Simulation summary

HSE06 hybrid DFT predicts that Cu3 Fe1 O8 Pd1 [R3m] has an Eg (HSE06) of 2.00 eV.

HSE06 hybrid DFT predicts that In2Se3 [R3m] has an Eg (HSE06) of 1.34 eV. In the lab, it shows a band gap of 1.25 eV (alpha (3R), rhombohedral layered, 300 K, scanning tunnelling spectroscopy).

HSE06 hybrid DFT predicts that Co1 Cu2 Mn1 S4 [I-42m] has an Eg (HSE06) of 0.00 eV.

HSE06 hybrid DFT gives Cr1 O2 [Pbcn] an Eg (HSE06) of 0.00 eV.